Computed values

Q: What does GW (G₀W₀@r²SCAN) give for Y2SeS2 [Fddd, No. 70] (start: r²SCAN)?
A: The calculated bandgap is 3.0 eV.

Task: estimate the G₀W₀@r²SCAN result for the zirconium tin sulfide ZrSnS3 [Pnma, No. 62] (start: r²SCAN).
Answer: G0W0-corrected r2SCAN minimum direct band gap 1.80 eV and energy difference between the lowest direct and fundamental quasiparticle gaps (G₀W₀, r²SCAN starting point) 0.00 eV
In the lab, it shows a band gap of 1.16 eV (powder, optical measurement).